DFT results

* CaIn2P2 (P63/mmc): DFT-HSE06 average volume per atom 24.8 Å³ per atom [lab value: volume = 24.39 Å³/atom (90 K, diffraction)]
* AgIn₂AsSe₂ (Cc, No. 9): DFT-r2SCAN average volume per atom 28.3 Å³ per atom
* ordered Hf₀.₂Ti₀.₈Te₂ (P3̄m1, No. 164): r2SCAN+rVV10 average volume per atom 27.9 Å³ per atom
* Ni₂ZnB (C2/m, No. 12): r2SCAN+rVV10 average volume per atom 9.8 Å³ per atom
* K₂Ti₂O₅ (C2/m, No. 12): DFT-r2SCAN average volume per atom 15.6 Å³ per atom
* orthorhombic BaTiO₃: DFT-r2SCAN average volume per atom 13.0 Å³ per atom [lab value: volume = 12.85 Å³/atom (diffraction)]
* Zr2Co2Zn (Immm): BEEF-vdW average volume per atom 16.1 Å³ per atom
* Zr₂NiGa₃ (P2/m, No. 10): DFT-r2SCAN average volume per atom 16.6 Å³ per atom